Q: What does hybrid DFT (HSE06) give for Sr2PtPd3 (R-3m) (-0.8% biaxial strain in the (10-10) plane)?
A: The volume is 20.1 Å3/atom.

Q: What does SevenNet-0 (machine-learned potential) give for the Mg-Ag-Al compound MgAgAl (Imma, No. 74)?
A: The volume is 18.7 Å3/atom.

Task: estimate the SevenNet-0+D3(BJ) (machine-learned potential) result for zinc telluride (ZnTe) (P6422, No. 181) (ε_biax = -1.2% in the (11-20) plane).
Answer: volume 25.1 Å3/atom
In experiments on unstrained ZnTe (F-43m), the volume is 28.22 Å³/atom (diffraction).

Q: What does r²SCAN+rVV10 give for the W-Cr compound WCr2 (Fd-3m, No. 227)?
A: The volume is 12.7 Å3/atom.

Q: What does PET-OMAD-S (machine-learned potential) give for Al3 As1 Bi3 In1 (R3m, No. 160)?
A: The volume is 30.8 Å3/atom.

Q: What does DFT (r2SCAN) give for V3Mo3Ni2 (R32)?
A: The volume is 13.5 Å3/atom.

Task: estimate the DFT-PBEsol result for ordered Ge0.75Si0.25 (P-6m2, No. 187).
Answer: volume 22.0 Å3/atom

Q: What does DFT (r2SCAN) give for the Mg-Nb-Pt compound MgNbPt2 (P4/mmm, No. 123)?
A: The volume is 15.8 Å3/atom.

Task: estimate the PET-OMAD-S (machine-learned potential) result for ordered Sn0.3Ge0.7 (R3m, No. 160).
Answer: volume 26.2 Å3/atom

Q: What does DFT (r2SCAN) give for rocksaline MgMoN2 (under uniaxial strain of +1% in the [0001] direction)?
A: The volume is 9.7 Å3/atom.
When unstrained MgMoN2 (P63/mmc) is measured, the volume is 9.68 Å³/atom (298 K, diffraction).

Q: What does TPSS give for CsCl-type FeSi (ε_biax = +2% in the (110) plane)?
A: The volume is 10.5 Å3/atom.

Q: What does PET-OMat-S+D3(BJ) (machine-learned potential) give for β-SeO2 (Pmc21) (+0.8% biaxial strain in the (001) plane)?
A: The volume is 14.7 Å3/atom.
In the lab, unstrained SeO2 (P42/mbc) shows a volume of 14.65 Å³/atom (173 K, diffraction).